Computed values

We ran optB88-vdW on Ag2AsS3 (Imm2) (remark: doubtful: the average over energy may be far from the value at the Fermi level itself, and can even change the other way) and found that its DOS near EF (about ±0.2 eV) is 0.551 states/eV per atom.

When ordered TiAsTe0.25Se0.75 (C2) is calculated with r²SCAN, the volume is 19 Å^3/atom.

We ran TASK on the magnesium platinum oxide MgPtO3 (R3c) and found that its calculated Eg is 1.7 eV.

We ran LDA on the indium strontium fluoride In2SrF4 (I4/mmm) and found that its formation energy per atom is -2.8 eV/atom.

In experiments on LaAsO4 (P21/c), the formation enthalpy is -1556.9 kJ/mol (298 K). We ran BEEF-vdW on scheelite-type LaAsO4 and found that its formation energy per atom is -2.4 eV/atom.

We ran r²SCAN on the calcium aluminum sulfide CaAl2S4 (Cccm) and found that its lowest zone-centre optic mode frequency (negative when imaginary) is 69.58 1/cm, its directionally averaged lattice thermal conductivity κL at room temperature is 3.500 W/(m K) and its lattice thermal conductivity (κxx + κyy + κzz)/3 at room temperature with one isotope per element is 3.528 W/(m K).

We ran PBEsol+U on the nickel lead oxide Ni2PbO4 (Fd-3m) and found that its DOS near EF (about ±0.4 eV) is 0.194 states/eV per atom, its spin polarization ratio near the Fermi energy is 97.35 % and its largest on-site spin moment is 1.772 μ_B.

We ran r²SCAN on BeAg2GeSe4 (I-42m) and found that its formation energy per atom is -0.4 eV/atom.

We ran r2SCAN+SOC on MAX-phase Ta2GaC (+2.4% axial strain in the [1-100] direction) and found that its DOS near EF (about ±0.2 eV) is 0.403 states/eV per atom, its E(ε) − E(0) is 6.420 meV atom⁻¹ and its uniaxial stress (tension positive) is 5.883 GPa.

We ran SevenNet-0 (machine-learned potential) on ordered Ta0.5Nb0.5Mo (C2/m) and found that its volume is 17 Å^3/atom.

We ran r²SCAN on AgNaCdSiS4 (I-4) (on the lattice of AgCuCdSiS4) and found that its calculated Eg is 2.1 eV.

When Ta4TiW5 (P4/mmm) is calculated with PET-OMAD-S (machine-learned potential), the bulk elastic modulus is 221 GPa.

Experimentally, HfGe2 (Cmcm) has a volume of 18.03 Å³/atom (diffraction). We ran HSEsol+SOC on the hafnium germanide HfGe2 (Cmcm) and found that its volume is 17 Å^3/atom.

When intermetallic NbCu2 (P6/mmm) (12 GPa) is calculated with HSE06 (remark: without LO-TO splitting), the ω_max(Γ) is 268 1/cm.

When the cadmium tin selenide Cd3SnSe4 (I-42m) (+2% axial strain in the [100] direction) is calculated with HSE06, the lowest zone-centre optic mode frequency (negative when imaginary) is 38.89 1/cm.

When ordered Na2Se0.25S0.75 (Pm-3m) is calculated with GW (G₀W₀@r2SCAN), the calculated Eg is 4.3 eV.

When LiClF2 (R-3m) is calculated with r²SCAN (remark: doubtful), the hole eff. mass (directional harmonic avg.) is 1.393 m_e.

We ran HSE06+D3(BJ) on the titanium telluride TiTe3 (P2_1/m) (8 GPa) and found that its volume is 22 Å^3/atom.

When NiAs-type SnCu (+2% biaxial strain parallel to (0001), zero out-of-plane strain) is calculated with r²SCAN, the DOS near EF (about ±0.2 eV) is 0.326 states/eV per atom, the ⟨vF⟩ is 11.92 10⁵ m/s, the E(ε) − E(0) is 9.459 meV atom⁻¹ and the average in-plane stress (tensile positive) is 3.819 GPa.

When Hf2TiPt9 (P-3m1) (-2.25% biaxial strain in the (0001) plane, other dimensions held) is calculated with GGA-PBEsol (remark: without LO-TO splitting), the ω_max(Γ) is 220 1/cm.

When the magnesium lead sulfide MgPb3S4 (P3m1) is calculated with vdW-DF-cx, the lowest zone-centre optic mode frequency (negative when imaginary) is -29.52 1/cm.

We ran r²SCAN on the silver antimonide Ag2Sb (Fm-3m) and found that its volume is 23 Å^3/atom.

We ran HSE06 on ordered GaAlTe1.5S0.5Se (P1) and found that its volume is 29 Å^3/atom.

We ran HSE06+D3(BJ) on the titanium zirconium tin sulfide TiZrSnS6 (Cm) ((001) biaxial strain, ε = -1.6%) and found that its volume is 20 Å^3/atom.